DFT results

According to r2SCANh, Bi4GaGe4O14(AsO4) (P1) has a volume of 14.9 Å³ per atom.
According to DFT (r2SCAN), CuInMo2O8 (C2/c) has a volume of 11.4 Å³ per atom. In experiments on it, the volume is 11.46 Å³/atom (diffraction).
According to r2SCAN+rVV10, La5InSe4 (I4/m) has a volume of 29.6 Å³ per atom.
According to hybrid DFT (HSE06), pyrochlore Lu2V2O7 has a volume of 11.0 Å³ per atom.